First-principles data

According to LDA, Ta2Ge (I4/mcm) has a volume of 16 Å³/atom. At the r2SCAN level, Zr3SiC (#221) shows a volume of 18 Å³/atom. According to HSE06, Sr2Au2InAg (#1) has a volume of 26 Å³/atom. At the HSE03 level, SrAuIn2Ge (I4mm) (-0.5% uniaxial strain along [110]) shows a volume of 25 Å³/atom. At the r2SCAN level, VW3CN3 (#156) shows a volume of 10 Å³/atom. According to HSE06, Mg2CdS3 (Cc) has a volume of 24 Å³/atom. According to vdW-DF-cx, Ca2PdZn2 (#71) has a volume of 21 Å³/atom. At the CHGNet 0.3.0 (machine-learned potential) level, AlB2-type TiB2 (#191) shows a volume of 9 Å³/atom. Experiment gives it a volume of 8.55 Å³/atom (diffraction). According to r2SCAN, tetrataenite (NiFe) has a volume of 11 Å³/atom. Measurements on it find a volume of 11.49 Å³/atom (diffraction). According to rigid-ion Morse (force field), Li2O (#136) has a volume of 10 Å³/atom. In the lab, Li2O (Fm-3m) shows a volume of 8.18 Å³/atom (diffraction). According to r2SCAN, ScAlN2 (#156) has a volume of 12 Å³/atom. At the r²SCAN+rVV10 level, Nb2S (P4/nmm) (+3% uniaxial strain along [110]) shows a volume of 17 Å³/atom.